First-principles data

When rhombohedral CaSn₂Bi₂ intermetallic [R3̄m] is calculated with HSE, the calculated band gap is 0.00 eV.

When orthorhombic Ag₅SbS₄ [Immm] is calculated with r²SCAN, the calculated band gap is 0.11 eV. In the lab, Ag5SbS4 (stephanite, Cmc21) shows a band gap of 1.62 eV (powder, diffuse reflectance spectroscopy).

We ran HSE on monoclinic thallium terbium thulium selenide (Tl₃TbTm₂Se₆) [C2/m] (remark: 4f levels left out) and found that its calculated band gap is 1.64 eV.

We ran r2SCAN+rVV10 on trigonal strontium cerium palladium antimonide (SrCePd₂Sb₂) [P3̄m1] and found that its calculated band gap is 0.00 eV.

When monoclinic silver nickel platinum oxide (Ag₃Ni₃PtO₈) [C2/m] is calculated with HSE, the calculated band gap is 0.00 eV.

When Rb3LaV2O8 [P21/m] is calculated with HSE, the calculated band gap is 5.33 eV.

When orthorhombic Cs₂AsH [Cmcm] is calculated with HSE, the calculated band gap is 1.62 eV.

When orthorhombic cesium scandium selenide (Cs₂ScSe₃) [Cmcm] is calculated with HSE, the calculated band gap is 0.00 eV.

When monoclinic Tc(SO₄)₂ [C2/c] is calculated with HSE, the calculated band gap is 3.69 eV.

When monoclinic cesium osmium oxide (Cs₅OsO₆) [C2/m] is calculated with HSE, the calculated band gap is 1.24 eV.

We ran HSE on monoclinic calcium yttrium titanium oxide (CaYTi₂O₆) [Pc] and found that its calculated band gap is 1.23 eV.

When tetragonal La₂PdCu₃Al₄ intermetallic [P4̄m2] is calculated with r²SCAN, the calculated band gap is 0.00 eV.

When tetragonal ordered Ba₀.₈Sr₀.₂In [P4/mmm] is calculated with r²SCAN, the calculated band gap is 0.00 eV.

When orthorhombic potassium protactinium plutonium sulfide (KPaPuS₄) [Imma] is calculated with HSE, the calculated band gap is 1.77 eV.

We ran HSE on orthorhombic strontium actinium copper oxide (SrAcCuO₄) [Cmcm] and found that its calculated band gap is 1.93 eV.

When ZnAs2O4 [P21/c] is calculated with GW (G₀W₀@r2SCAN), the calculated band gap is 5.78 eV.

We ran r²SCAN on rhombohedral manganese rhodium selenide (Mn₃RhSe₆) [R3] and found that its calculated band gap is 0.00 eV.

We ran HSE on Bi2Te3 [R-3c] and found that its calculated band gap is 0.82 eV. As measured, Bi2Te3 (Sb2Te3 type) has a band gap of 0.13 eV (single crystal, 290 K, indirect, nearly intrinsic crystal, optical transmission).

When rhombohedral potassium radium chloride (KRaCl₃) [R3̄] is calculated with r2SCAN+rVV10, the calculated band gap is 5.38 eV.

When orthorhombic calcium germanide (Ca₇Ge₆) [Pnma] is calculated with r²SCAN, the calculated band gap is 0.00 eV.

When monoclinic potassium promethium terbium sulfide (K₃Pm₂TbS₆) [C2/m] is calculated with HSE (remark: 4f levels left out), the calculated band gap is 3.15 eV.

When Pr5As2O10Cl [C2/m] is calculated with HSE (remark: 4f levels left out), the calculated band gap is 4.43 eV.

We ran HSE on Cs2As3 [Fmmm] and found that its calculated band gap is 0.91 eV.

We ran HSE on Na3Sc2(PO4)3 [Cc] and found that its calculated band gap is 6.84 eV.